Relaxed structures from a DFT study of Cd on C's site in Si2CN4 (Aea2)

They can include metastable forms and reference structures, such as a clean host or a free molecule. Learned potentials proposed many of the starting structures, and made any amorphous part.

A periodic cell (C23CdN96Si48, charge +2), relaxed in r2SCAN with forces of up to 0.10 eV/Å left:
168
Lattice="0 -13.9259 0 0 0 -14.5487 10.9346 -6.963 -7.2743" pbc="T T T"
N 10.716 -7.982 -21.317
N 10.239 -17.223 -21.073
Si 7.668 -18.068 -19.406
Si 10.409 -16.767 -19.39
Si 8.714 -9.767 -19.363
N 10.799 -15.137 -19.251
C 10.93 -13.937 -19.233
C 8.187 -6.961 -19.152
N 8.065 -5.762 -19.17
N 8.306 -8.159 -19.08
N 8.889 -17.096 -18.661
N 7.51 -10.762 -18.641
N 10.238 -10.135 -18.637
Si 8.729 -16.729 -16.986
Si 7.668 -11.104 -16.961
Si 4.943 -9.765 -16.973
Si 10.398 -9.758 -16.964
Si 6.008 -4.139 -16.976
C 10.925 -20.868 -16.719
N 8.345 -15.111 -16.724
C 8.194 -13.915 -16.731
N 8.041 -12.721 -16.676
N 5.286 -8.142 -16.694
N 10.765 -8.136 -16.695
C 5.452 -6.948 -16.727
N 5.608 -5.753 -16.695
N 7.521 -17.704 -16.23
N 10.252 -17.067 -16.246
N 6.15 -10.739 -16.218
N 3.412 -10.135 -16.226
N 8.88 -10.119 -16.22
N 4.787 -3.158 -16.228
Si 7.673 -18.057 -14.553
Si 10.396 -16.694 -14.577
Si 0.584 -11.045 -14.566
Si 4.935 -16.736 -14.545
Si 6.007 -11.104 -14.544
Si 3.279 -9.792 -14.545
Si 8.721 -9.759 -14.548
Si 2.204 -4.172 -14.529
N 5.259 -15.103 -14.285
N 10.721 -15.069 -14.296
C 5.448 -13.913 -14.303
C 10.898 -13.88 -14.311
N 5.62 -12.72 -14.265
C 2.66 -7.005 -14.276
C 8.193 -6.948 -14.3
N 2.496 -5.811 -14.255
N 8.037 -5.755 -14.281
N 2.8 -8.204 -14.241
N 8.358 -8.142 -14.241
N 6.161 -17.687 -13.804
N 8.897 -17.09 -13.81
N 2.074 -10.837 -13.802
N 7.522 -10.746 -13.795
N 4.788 -10.127 -13.801
N 10.251 -10.102 -13.805
N 0.698 -3.733 -13.775
N 3.426 -3.212 -13.8
C 10.925 -20.88 -12.085
Si 8.732 -16.739 -12.137
Si 2.22 -11.135 -12.089
Si 7.671 -11.112 -12.124
Si 4.949 -9.769 -12.122
Si 10.403 -9.812 -12.139
Si 0.521 -4.146 -12.097
Si 5.989 -4.133 -12.133
Si 3.254 -2.836 -12.124
N 2.86 -15.14 -11.887
C 2.72 -13.946 -11.877
C 8.236 -13.92 -11.871
C 5.466 -6.952 -11.893
N 0.126 -5.776 -11.908
N 5.616 -5.757 -11.873
N 8.412 -15.113 -11.828
N 2.574 -12.75 -11.815
N 8.07 -12.726 -11.846
N 10.843 -8.154 -11.795
N 5.322 -8.149 -11.849
N 7.509 -17.697 -11.383
N 10.251 -17.142 -11.384
N 0.696 -10.757 -11.376
N 6.166 -10.742 -11.37
N 3.43 -10.136 -11.382
N 8.897 -10.128 -11.364
N 2.042 -3.807 -11.367
N 4.771 -3.17 -11.376
Si 7.631 -18.043 -9.71
Si 10.409 -16.787 -9.717
Si 4.915 -16.716 -9.703
Si 0.533 -11.097 -9.692
Si 6.003 -11.096 -9.695
Si 3.276 -9.761 -9.706
Si 8.723 -9.777 -9.694
Si 2.2 -4.138 -9.686
C 5.472 -13.903 -9.456
C 8.166 -6.946 -9.462
N 10.863 -15.179 -9.405
N 5.288 -15.093 -9.447
C 10.933 -13.972 -9.435
N 0.149 -12.71 -9.402
N 5.661 -12.713 -9.401
N 2.901 -8.142 -9.44
N 8.521 -8.11 -9.432
C 2.736 -6.948 -9.448
N 2.57 -5.756 -9.393
N 7.913 -5.776 -9.434
N 8.903 -17.14 -8.959
N 2.059 -10.736 -8.969
N 4.793 -10.118 -8.954
N 0.681 -3.77 -8.953
N 6.141 -17.67 -8.947
N 7.528 -10.722 -8.932
N 10.306 -10.053 -8.94
N 3.407 -3.152 -8.945
Si 8.725 -16.761 -7.288
Si 2.22 -11.079 -7.298
Si 7.67 -11.11 -7.255
Si 4.953 -9.764 -7.276
Si 0.529 -4.121 -7.284
Si 5.978 -4.124 -7.275
Si 3.256 -2.791 -7.269
Si 10.391 -9.772 -7.211
C 8.276 -13.922 -7.051
N 2.88 -15.095 -6.989
N 8.484 -15.113 -7.037
C 2.717 -13.901 -7.036
N 2.542 -12.708 -7.007
N 8.09 -12.731 -7.017
N 5.34 -8.145 -7.003
C 5.471 -6.946 -7.037
N 0.131 -5.725 -6.983
N 5.612 -5.749 -7.013
N 0.713 -10.66 -6.562
N 7.5 -17.687 -6.531
N 6.158 -10.753 -6.521
N 3.439 -10.129 -6.533
N 8.877 -10.106 -6.509
N 2.038 -3.771 -6.523
N 4.769 -3.156 -6.52
N 0.107 -12.734 -4.886
Si 0.541 -11.064 -4.922
Si 3.27 -9.787 -4.862
Si 2.202 -4.166 -4.862
Si 4.934 -16.744 -4.844
Si 5.996 -11.114 -4.843
C 5.444 -13.927 -4.595
N 5.61 -12.734 -4.586
N 2.835 -8.185 -4.568
C 2.692 -6.989 -4.613
N 2.532 -5.794 -4.589
N 5.263 -15.119 -4.533
N 6.158 -17.711 -4.104
N 2.048 -10.797 -4.122
N 4.775 -10.14 -4.096
N 0.685 -3.791 -4.084
N 3.421 -3.216 -4.096
Si 2.256 -11.132 -2.454
Si 0.537 -4.2 -2.417
Si 3.275 -2.877 -2.427
Cd 0.242 -0.811 -2.293
N 2.766 -15.164 -2.189
C 2.845 -13.946 -2.224
N 2.755 -12.748 -2.205
N 0.067 -5.799 -2.127
N 0.687 -10.884 -1.703
N 2.048 -3.835 -1.669
N 0.092 -0.096 -0.224

A periodic cell (C23CdN96Si48, charge +2), relaxed in r2SCAN:
168
Lattice="0 -13.9259 0 0 0 -14.5487 10.9346 -6.963 -7.2743" pbc="T T T"
N 10.222 -17.034 -21.074
N 10.778 -20.586 -20.794
Si 7.659 -18.053 -19.385
Si 10.377 -16.689 -19.366
Si 8.735 -9.767 -19.404
N 8.344 -8.139 -19.202
C 8.191 -6.944 -19.179
N 10.76 -15.079 -19.136
C 10.925 -13.887 -19.097
N 8.07 -5.745 -19.12
N 7.518 -10.728 -18.653
N 10.256 -10.089 -18.657
N 8.872 -17.073 -18.644
Si 8.714 -16.714 -16.96
Si 7.68 -11.081 -16.972
Si 4.949 -9.75 -16.985
Si 10.406 -9.746 -16.967
Si 5.991 -4.122 -16.973
C 10.928 -20.856 -16.747
N 8.336 -15.094 -16.702
C 8.191 -13.898 -16.726
N 8.042 -12.703 -16.692
N 5.292 -8.126 -16.711
N 10.775 -8.124 -16.699
C 5.448 -6.931 -16.733
N 5.595 -5.737 -16.692
N 7.501 -17.693 -16.222
N 10.235 -17.074 -16.224
N 6.158 -10.718 -16.232
N 3.424 -10.113 -16.22
N 8.892 -10.108 -16.221
N 4.762 -3.143 -16.234
Si 4.933 -16.711 -14.554
Si 6.019 -11.091 -14.56
Si 7.657 -18.07 -14.55
Si 10.396 -16.738 -14.539
Si 0.597 -10.826 -14.521
Si 8.746 -9.771 -14.536
Si 3.33 -9.734 -14.547
Si 2.241 -4.151 -14.535
N 5.304 -15.09 -14.303
C 5.458 -13.895 -14.324
N 5.592 -12.699 -14.292
N 2.895 -8.138 -14.262
C 8.187 -6.964 -14.293
C 2.806 -6.938 -14.303
N 8.014 -5.771 -14.292
N 2.71 -5.74 -14.281
N 10.783 -15.123 -14.248
N 8.361 -8.156 -14.228
N 6.136 -17.695 -13.811
N 8.879 -17.109 -13.795
N 0.14 -12.583 -13.821
N 7.534 -10.77 -13.81
N 2.086 -10.69 -13.782
N 4.817 -10.106 -13.797
N 10.271 -10.127 -13.795
N 0.7 -3.894 -13.772
N 3.402 -3.113 -13.806
Si 8.728 -16.804 -12.112
Si 7.66 -11.172 -12.144
Si 2.22 -11.051 -12.085
Si 10.427 -9.858 -12.109
Si 4.968 -9.767 -12.112
Si 0.541 -4.133 -12.068
Si 5.976 -4.148 -12.141
Si 3.275 -2.78 -12.115
N 2.902 -15.074 -11.852
C 8.219 -13.991 -11.857
C 2.746 -13.881 -11.889
N 8.01 -12.803 -11.88
N 2.561 -12.688 -11.903
C 5.466 -6.961 -11.88
N 5.55 -5.76 -11.89
N 8.439 -15.176 -11.765
N 5.382 -8.163 -11.806
N 10.883 -8.269 -11.663
N 0.155 -5.736 -11.728
N 7.499 -17.774 -11.378
N 10.235 -17.253 -11.373
N 6.15 -10.788 -11.385
N 0.677 -10.707 -11.389
N 8.888 -10.205 -11.4
N 3.437 -10.094 -11.369
N 2.06 -3.746 -11.369
N 4.789 -3.152 -11.38
Si 7.635 -18.185 -9.714
Si 10.381 -16.903 -9.716
Si 4.957 -16.749 -9.696
Si 0.517 -11.074 -9.7
Si 5.961 -11.123 -9.706
Si 8.741 -9.906 -9.726
Si 3.262 -9.739 -9.69
Si 2.215 -4.112 -9.692
N 0.149 -12.698 -9.472
C 8.292 -7.079 -9.472
C 2.746 -6.925 -9.451
N 7.965 -5.92 -9.488
N 10.831 -15.323 -9.357
N 5.385 -15.143 -9.412
C 5.489 -13.942 -9.444
N 5.601 -12.741 -9.41
N 8.691 -8.227 -9.385
N 2.899 -8.121 -9.42
N 2.593 -5.731 -9.425
N 6.146 -17.771 -8.952
N 2.036 -10.717 -8.965
N 10.184 -10.539 -8.985
N 0.691 -3.759 -8.96
N 3.433 -3.142 -8.953
N 8.89 -17.26 -8.947
N 7.463 -10.733 -8.95
N 4.765 -10.137 -8.949
Si 8.682 -16.749 -7.316
Si 2.197 -11.104 -7.296
Si 7.63 -11.113 -7.283
Si 10.388 -10.061 -7.34
Si 4.921 -9.778 -7.274
Si 5.988 -4.158 -7.263
Si 0.537 -4.146 -7.291
Si 3.27 -2.799 -7.278
N 8.31 -15.121 -7.166
C 8.173 -13.924 -7.119
N 2.887 -15.112 -6.98
C 2.738 -13.917 -7.049
N 2.587 -12.722 -7.05
N 8.048 -12.728 -7.026
N 5.298 -8.158 -7
C 0.001 -6.965 -7.035
C 5.461 -6.965 -7.007
N 0.155 -5.769 -7.031
N 5.635 -5.773 -6.949
N 7.51 -17.709 -6.516
N 0.677 -10.775 -6.535
N 6.141 -10.744 -6.519
N 8.891 -10.157 -6.539
N 3.407 -10.141 -6.527
N 2.058 -3.792 -6.55
N 4.787 -3.161 -6.528
Si 4.928 -16.731 -4.852
Si 0.546 -11.19 -4.878
Si 3.251 -9.796 -4.853
Si 2.231 -4.194 -4.894
Si 5.999 -11.101 -4.843
N 2.706 -5.791 -4.653
C 5.456 -13.917 -4.594
N 0.243 -12.847 -4.648
N 5.635 -12.726 -4.581
C 2.766 -6.994 -4.631
C 0.081 -0.111 -4.574
N 5.268 -15.108 -4.535
N 2.83 -8.195 -4.541
N 6.145 -17.698 -4.101
N 2.042 -10.791 -4.093
N 4.77 -10.138 -4.1
N 0.696 -3.93 -4.13
N 3.405 -3.186 -4.114
Si 0.583 -4.368 -2.481
Si 2.259 -11.114 -2.431
Si 3.253 -2.861 -2.448
C 2.837 -13.922 -2.255
N 2.74 -15.142 -2.177
N 2.778 -12.728 -2.199
C 0.162 -7.188 -2.192
N 0.466 -6.024 -2.23
N 0.692 -10.925 -1.651
N 2.018 -3.793 -1.67
Cd 0.576 -1.157 -1.181

A periodic cell (C11CdN48Si24, charge +3, atomic moments summing to 0.6 μB), relaxed in r2SCAN with forces of up to 0.18 eV/Å left:
84
Lattice="10.9346 0 0 5.4673 -6.963 -7.2743 5.4673 6.963 -7.2743" pbc="T T T"
N 11.074 0.039 -14.472
C 16.33 0.095 -14.282
N 19.198 -1.207 -11.996
C 19.108 -0.005 -11.95
N 19.017 1.194 -11.861
C 13.681 0.015 -11.791
N 13.502 1.209 -11.773
N 13.861 -1.178 -11.746
Si 7.711 -4.114 -9.694
Si 13.074 -4.12 -9.676
Si 15.87 -2.909 -9.695
Si 10.374 -2.714 -9.687
Si 16.973 2.66 -9.74
Si 11.388 2.896 -9.694
Si 8.678 4.162 -9.714
Si 14.153 4.177 -9.692
N 10.709 -1.086 -9.46
N 16.333 -1.304 -9.424
C 16.439 -0.109 -9.414
C 10.859 0.108 -9.426
N 16.542 1.1 -9.327
N 11.005 1.304 -9.323
N 15.723 3.696 -8.95
N 10.197 3.928 -8.959
N 17.084 -3.929 -8.945
N 11.585 -3.694 -8.935
N 14.361 -3.251 -8.939
N 8.857 -3.094 -8.926
N 7.493 3.151 -8.948
N 12.91 3.293 -8.948
Si 11.424 -4.072 -7.263
Si 14.179 -2.824 -7.284
Si 7.721 2.811 -7.267
Si 13.002 2.801 -7.309
Si 15.735 3.507 -7.284
Si 10.35 4.256 -7.268
Si 6.033 -4.075 -7.246
Si 8.714 -2.76 -7.239
N 13.459 1.197 -7.152
N 13.861 -1.181 -7.056
C 13.646 0 -7.128
N 10.961 -5.667 -6.989
C 8.177 0.017 -6.977
N 8.125 1.222 -6.965
N 10.755 5.856 -6.971
N 8.222 -1.185 -6.912
N 5.715 -5.837 -6.786
N 7.534 -3.813 -6.504
N 12.956 -3.766 -6.524
N 15.69 -3.22 -6.523
N 10.249 -3.05 -6.498
N 6.167 3.12 -6.481
N 11.554 3.237 -6.538
N 14.299 3.69 -6.514
N 8.834 3.876 -6.516
Si 13.131 -4.161 -4.865
Si 11.444 2.836 -4.881
Si 7.65 -4.147 -4.807
Si 4.908 -2.801 -4.849
Si 10.395 -2.815 -4.815
N 11.134 1.146 -4.807
Si 5.966 2.817 -4.76
Si 14.165 4.147 -4.834
Si 8.709 4.167 -4.818
N 5.275 -1.173 -4.637
C 5.402 0.023 -4.614
C 10.988 -0.022 -4.636
N 5.509 1.224 -4.534
N 10.877 -1.213 -4.309
N 6.123 -3.757 -4.094
N 11.594 -3.849 -4.105
N 3.382 -3.148 -4.108
N 8.86 -3.126 -4.079
N 7.491 3.179 -4.08
N 12.954 3.158 -4.095
N 10.214 3.71 -4.086
N 4.753 3.847 -4.091
N 2.581 -1.189 -2.166
C 2.769 0.035 -2.214
N 2.79 1.228 -2.185
C 8.233 0.024 -2.13
N 7.842 1.15 -2.144
N 8.738 -1.102 -2.048
Cd 11.176 -1.009 -1.975

A periodic cell (C23CdN96Si48, charge +3, atomic moments summing to 0.7 μB), relaxed in r2SCAN:
168
Lattice="0 -13.9259 0 0 0 -14.5487 10.9346 -6.963 -7.2743" pbc="T T T"
N 10.749 -8.208 -21.301
N 10.225 -17.156 -21.066
Si 7.653 -18.092 -19.395
Si 10.39 -16.761 -19.357
Si 8.722 -9.804 -19.367
N 10.783 -15.141 -19.201
N 8.342 -8.178 -19.184
C 8.189 -6.982 -19.181
N 8.045 -5.786 -19.141
N 8.876 -17.12 -18.656
N 7.508 -10.768 -18.639
N 10.253 -10.145 -18.648
Si 8.718 -16.738 -16.98
Si 7.681 -11.111 -16.959
Si 4.972 -9.751 -16.984
Si 10.411 -9.764 -16.969
Si 5.992 -4.127 -16.972
N 8.34 -15.118 -16.73
C 8.194 -13.922 -16.731
N 8.046 -12.727 -16.672
N 5.309 -8.129 -16.697
N 10.777 -8.142 -16.717
C 5.445 -6.931 -16.722
N 5.567 -5.733 -16.679
N 10.247 -17.079 -16.25
N 7.507 -17.709 -16.23
N 6.167 -10.729 -16.219
N 3.445 -10.124 -16.228
N 8.893 -10.121 -16.226
N 4.781 -3.12 -16.229
Si 7.663 -18.059 -14.556
Si 10.392 -16.699 -14.581
Si 0.65 -10.672 -14.591
Si 3.352 -9.756 -14.554
Si 8.741 -9.753 -14.554
Si 4.938 -16.708 -14.543
Si 6.036 -11.094 -14.545
Si 2.248 -4.171 -14.531
N 5.267 -15.082 -14.277
N 10.738 -15.08 -14.294
C 5.458 -13.892 -14.295
C 10.908 -13.889 -14.31
N 5.628 -12.7 -14.257
N 2.845 -8.181 -14.275
C 2.75 -6.979 -14.301
C 8.197 -6.946 -14.297
N 2.628 -5.784 -14.273
N 8.026 -5.754 -14.271
N 8.378 -8.138 -14.243
N 6.15 -17.681 -13.808
N 8.888 -17.088 -13.817
N 2.099 -10.742 -13.801
N 7.547 -10.743 -13.794
N 4.829 -10.107 -13.794
N 10.269 -10.099 -13.809
N 0.719 -3.851 -13.766
N 3.418 -3.159 -13.799
Si 8.719 -16.736 -12.148
Si 2.224 -11.101 -12.09
Si 7.683 -11.111 -12.123
Si 4.963 -9.751 -12.113
Si 10.414 -9.812 -12.146
Si 0.549 -4.175 -12.062
Si 5.981 -4.122 -12.137
Si 3.264 -2.807 -12.114
N 2.847 -15.118 -11.866
C 2.726 -13.921 -11.905
C 8.239 -13.918 -11.862
N 2.589 -12.723 -11.907
C 0.004 -6.984 -11.89
C 5.463 -6.936 -11.879
N 5.597 -5.739 -11.861
N 8.411 -15.112 -11.819
N 8.082 -12.722 -11.83
N 10.874 -8.163 -11.77
N 5.336 -8.134 -11.831
N 0.161 -5.793 -11.818
N 7.506 -17.704 -11.389
N 10.241 -17.148 -11.397
N 0.692 -10.759 -11.383
N 6.176 -10.733 -11.374
N 3.438 -10.117 -11.382
N 8.908 -10.12 -11.364
N 2.065 -3.793 -11.361
N 4.783 -3.139 -11.376
Si 7.618 -18.063 -9.722
Si 10.373 -16.783 -9.745
Si 4.928 -16.702 -9.698
Si 0.536 -11.102 -9.694
Si 5.996 -11.086 -9.704
Si 8.733 -9.781 -9.696
Si 3.274 -9.748 -9.703
Si 2.222 -4.128 -9.678
C 0.004 -13.911 -9.459
C 8.251 -6.952 -9.47
N 7.904 -5.812 -9.468
N 10.809 -15.189 -9.39
N 5.321 -15.086 -9.426
C 10.926 -13.99 -9.436
C 5.493 -13.895 -9.446
N 0.165 -12.718 -9.415
N 5.677 -12.704 -9.401
N 2.898 -8.133 -9.432
N 8.721 -8.086 -9.41
C 2.752 -6.936 -9.441
N 2.605 -5.741 -9.388
N 8.898 -17.18 -8.961
N 2.06 -10.732 -8.974
N 4.789 -10.114 -8.956
N 0.695 -3.772 -8.954
N 6.141 -17.683 -8.947
N 7.513 -10.685 -8.936
N 10.309 -10.138 -8.934
N 3.419 -3.13 -8.944
Si 8.687 -16.774 -7.299
Si 2.216 -11.079 -7.302
Si 7.624 -11.137 -7.274
Si 4.942 -9.762 -7.278
Si 0.542 -4.131 -7.285
Si 5.971 -4.135 -7.274
Si 3.263 -2.78 -7.267
Si 10.373 -10 -7.208
N 8.4 -15.14 -7.065
C 8.203 -13.951 -7.095
N 8.027 -12.76 -7.08
N 2.871 -15.092 -6.971
C 2.722 -13.896 -7.026
N 2.56 -12.702 -7.002
N 5.345 -8.15 -6.997
C 5.46 -6.95 -7.033
N 5.588 -5.752 -7.009
N 0.137 -5.733 -6.979
N 0.702 -10.68 -6.564
N 7.503 -17.73 -6.527
N 6.139 -10.759 -6.521
N 8.87 -10.21 -6.503
N 3.427 -10.117 -6.537
N 2.052 -3.773 -6.527
N 4.78 -3.143 -6.521
Si 0.545 -11.062 -4.921
Si 3.275 -9.772 -4.867
Si 2.215 -4.163 -4.868
Si 4.936 -16.735 -4.844
C 0.017 -13.918 -4.758
N 0.132 -12.736 -4.823
Si 5.99 -11.114 -4.841
C 5.441 -13.923 -4.581
N 5.6 -12.73 -4.572
N 2.844 -8.174 -4.556
C 2.706 -6.977 -4.599
N 2.552 -5.782 -4.566
N 5.265 -15.115 -4.514
N 6.146 -17.715 -4.103
N 2.05 -10.779 -4.12
N 4.78 -10.128 -4.102
N 0.693 -3.795 -4.086
N 3.415 -3.191 -4.099
Si 2.272 -11.088 -2.456
Si 0.567 -4.244 -2.436
Si 3.273 -2.86 -2.434
Cd 0.323 -1.065 -2.279
N 2.681 -15.148 -2.195
C 2.79 -13.921 -2.221
N 2.705 -12.728 -2.187
N 0.107 -5.825 -2.13
N 0.705 -10.8 -1.703
N 2.053 -3.822 -1.667
N 0.163 -0.324 -0.117

A periodic cell (C23CdN96Si48, charge +3, atomic moments summing to 0.6 μB), relaxed in r2SCAN:
168
Lattice="0 -13.9259 0 0 0 -14.5487 10.9346 -6.963 -7.2743" pbc="T T T"
N 10.245 -17.208 -21.086
Si 7.655 -18.083 -19.39
Si 10.4 -16.783 -19.403
Si 8.74 -9.803 -19.375
N 10.775 -15.146 -19.257
N 8.405 -8.164 -19.324
C 10.931 -13.957 -19.194
C 8.211 -6.974 -19.239
N 8.033 -5.788 -19.13
N 8.884 -17.114 -18.665
N 7.51 -10.732 -18.635
N 10.259 -10.149 -18.643
Si 8.728 -16.719 -16.991
Si 7.68 -11.086 -16.952
Si 4.952 -9.743 -16.973
Si 10.412 -9.749 -16.961
Si 5.993 -4.114 -16.965
N 8.344 -15.095 -16.761
C 10.931 -20.857 -16.739
C 8.204 -13.898 -16.749
N 8.062 -12.702 -16.682
N 5.289 -8.114 -16.71
N 10.775 -8.126 -16.729
C 5.435 -6.917 -16.719
N 5.567 -5.719 -16.664
N 7.51 -17.685 -16.232
N 10.246 -17.061 -16.243
N 6.162 -10.714 -16.22
N 3.427 -10.136 -16.228
N 8.896 -10.102 -16.213
N 4.771 -3.109 -16.229
Si 7.668 -18.039 -14.558
Si 10.396 -16.695 -14.57
N 0.183 -13.926 -14.562
Si 4.936 -16.695 -14.544
Si 0.596 -11.068 -14.546
Si 6.028 -11.077 -14.546
Si 3.299 -9.798 -14.546
Si 8.745 -9.736 -14.537
Si 2.286 -4.205 -14.538
N 5.248 -15.068 -14.274
N 10.766 -15.078 -14.283
C 5.457 -13.881 -14.298
C 10.912 -13.883 -14.301
N 5.643 -12.693 -14.265
N 2.842 -8.203 -14.259
C 2.744 -7.007 -14.28
C 8.202 -6.929 -14.289
N 8.03 -5.737 -14.281
N 8.381 -8.121 -14.217
N 2.627 -5.807 -14.24
N 0.292 -12.853 -14.112
N 6.151 -17.67 -13.811
N 8.887 -17.073 -13.806
N 2.086 -10.794 -13.798
N 7.545 -10.732 -13.794
N 4.806 -10.111 -13.802
N 10.276 -10.08 -13.787
N 0.74 -3.865 -13.752
N 3.417 -3.164 -13.798
Si 8.738 -16.753 -12.127
Si 2.231 -11.107 -12.092
Si 7.673 -11.128 -12.131
Si 4.957 -9.755 -12.126
Si 10.421 -9.82 -12.114
Si 5.985 -4.129 -12.144
Si 3.269 -2.809 -12.109
Si 0.559 -4.189 -12.024
N 2.853 -15.124 -11.86
C 2.736 -13.925 -11.871
C 5.476 -6.946 -11.892
N 5.594 -5.747 -11.887
N 8.444 -15.124 -11.782
C 8.252 -13.934 -11.848
N 2.603 -12.728 -11.84
N 8.076 -12.74 -11.838
N 5.367 -8.147 -11.828
N 0.142 -5.798 -11.83
N 10.887 -8.203 -11.618
N 7.51 -17.725 -11.389
N 10.247 -17.206 -11.383
N 0.7 -10.752 -11.385
N 6.162 -10.752 -11.383
N 3.437 -10.108 -11.386
N 8.897 -10.139 -11.357
N 2.073 -3.798 -11.351
N 4.787 -3.153 -11.377
Si 7.621 -18.102 -9.726
Si 10.41 -16.882 -9.716
Si 4.941 -16.723 -9.7
Si 0.527 -11.084 -9.7
Si 5.965 -11.102 -9.717
Si 8.709 -9.82 -9.695
Si 3.265 -9.742 -9.71
Si 2.224 -4.124 -9.661
N 7.913 -5.871 -9.504
N 10.836 -15.268 -9.405
N 5.352 -15.109 -9.43
C 5.497 -13.915 -9.447
N 0.15 -12.701 -9.417
N 5.658 -12.72 -9.394
N 2.907 -8.124 -9.438
C 8.274 -7.003 -9.447
C 2.751 -6.93 -9.435
N 2.595 -5.737 -9.371
N 8.764 -8.134 -9.324
N 8.909 -17.248 -8.956
N 2.048 -10.716 -8.975
N 10.289 -10.282 -8.953
N 4.777 -10.119 -8.957
N 6.146 -17.719 -8.949
N 7.482 -10.71 -8.937
N 0.694 -3.756 -8.946
N 3.431 -3.13 -8.943
Si 8.727 -16.827 -7.295
Si 7.561 -11.19 -7.285
Si 2.207 -11.081 -7.308
Si 10.299 -10.461 -7.281
Si 4.925 -9.769 -7.278
Si 0.54 -4.123 -7.275
Si 5.973 -4.146 -7.267
Si 3.268 -2.776 -7.269
N 8.423 -15.174 -7.104
C 8.213 -13.991 -7.13
N 8.044 -12.792 -7.12
N 2.871 -15.092 -6.963
C 2.729 -13.896 -7.031
N 2.576 -12.701 -7.022
N 5.361 -8.165 -6.996
C 5.464 -6.963 -7.027
N 5.584 -5.764 -6.999
N 0.119 -5.723 -6.975
N 0.691 -10.709 -6.563
N 7.504 -17.746 -6.526
N 6.113 -10.778 -6.512
N 8.862 -10.286 -6.51
N 3.413 -10.118 -6.535
N 2.062 -3.776 -6.532
N 4.787 -3.141 -6.523
Si 0.55 -11.11 -4.92
Si 3.263 -9.784 -4.862
Si 2.232 -4.18 -4.88
Si 4.935 -16.731 -4.844
N 0.188 -12.797 -4.797
Si 5.988 -11.107 -4.821
C 0.055 -0.044 -4.659
C 5.453 -13.922 -4.562
N 5.643 -12.732 -4.552
C 2.72 -6.989 -4.597
N 2.596 -5.789 -4.566
N 5.25 -15.11 -4.499
N 2.829 -8.187 -4.549
N 6.147 -17.705 -4.097
N 2.052 -10.8 -4.122
N 4.772 -10.128 -4.095
N 0.696 -3.857 -4.105
N 3.412 -3.188 -4.103
Si 2.265 -11.119 -2.455
Si 0.609 -4.341 -2.478
Si 3.258 -2.865 -2.436
C 2.781 -13.953 -2.22
N 2.756 -12.76 -2.215
C 0.034 -7.113 -2.154
N 2.62 -15.179 -2.147
N 0.16 -5.905 -2.096
Cd 0.277 -1.091 -2.037
N 0.708 -10.915 -1.697
N 2.058 -3.865 -1.671

A periodic cell (C11CdN48Si24), relaxed in r2SCAN with forces of up to 0.13 eV/Å left:
84
Lattice="10.9346 0 0 5.4673 -6.963 -7.2743 5.4673 6.963 -7.2743" pbc="T T T"
C 16.394 0.006 -14.383
N 10.958 -0.528 -12.107
N 10.862 0.585 -12.136
N 13.863 -1.162 -11.967
N 18.923 1.178 -11.992
C 13.767 0.039 -11.931
C 19.006 -0.022 -11.938
N 19.15 -1.217 -11.84
N 13.612 1.233 -11.843
Si 7.647 -4.159 -9.774
Si 13.107 -4.107 -9.768
Si 15.869 -2.82 -9.761
Si 16.912 2.818 -9.764
Si 8.727 4.118 -9.764
Si 14.209 4.171 -9.772
Si 10.358 -2.805 -9.733
Si 11.485 2.832 -9.733
N 16.249 -1.2 -9.477
C 16.392 -0.004 -9.524
N 16.531 1.194 -9.514
N 10.684 -1.17 -9.389
C 10.922 0.013 -9.386
N 11.157 1.197 -9.389
N 11.597 -3.761 -9.009
N 17.072 -3.807 -9.033
N 8.846 -3.188 -9.003
N 14.343 -3.167 -9.014
N 7.505 3.155 -9.015
N 12.996 3.218 -9.002
N 10.243 3.785 -9.01
N 15.713 3.804 -9.029
Si 5.951 -4.338 -7.372
Si 15.898 4.348 -7.371
Si 11.444 -4.128 -7.337
Si 8.669 -2.845 -7.325
Si 14.212 -2.812 -7.331
Si 7.634 2.821 -7.328
Si 13.176 2.86 -7.326
Si 10.4 4.14 -7.335
N 11.114 -5.766 -7.077
N 13.915 -1.162 -7.07
C 8.105 -0.023 -7.079
C 13.742 0.034 -7.095
N 7.926 1.172 -7.059
N 13.58 1.232 -7.063
N 10.739 5.777 -7.081
N 8.27 -1.22 -7.039
N 7.479 -3.867 -6.592
N 12.955 -3.743 -6.591
N 15.705 -3.274 -6.587
N 10.208 -3.182 -6.595
N 11.633 3.185 -6.593
N 6.143 3.289 -6.587
N 8.888 3.76 -6.589
N 14.366 3.882 -6.593
Si 7.677 -4.13 -4.904
Si 13.119 -4.135 -4.924
Si 4.944 -2.839 -4.928
Si 10.399 -2.808 -4.927
Si 11.447 2.819 -4.92
Si 5.961 2.859 -4.929
Si 14.165 4.15 -4.906
Si 8.726 4.152 -4.92
C 5.445 0.011 -4.753
N 5.281 -1.187 -4.718
N 10.84 -1.195 -4.701
C 10.928 0.007 -4.708
N 5.604 1.209 -4.739
N 11.019 1.208 -4.648
N 11.608 -3.787 -4.169
N 3.427 -3.206 -4.163
N 8.875 -3.117 -4.181
N 12.973 3.132 -4.182
N 7.48 3.22 -4.165
N 10.237 3.8 -4.169
N 6.175 -3.76 -4.13
N 4.735 3.788 -4.132
C 2.729 -0.02 -2.267
C 8.183 0.03 -2.269
N 2.865 -1.218 -2.227
N 8.415 -1.153 -2.206
N 2.562 1.174 -2.224
N 7.979 1.217 -2.248
Cd 10.923 0.001 -0.254
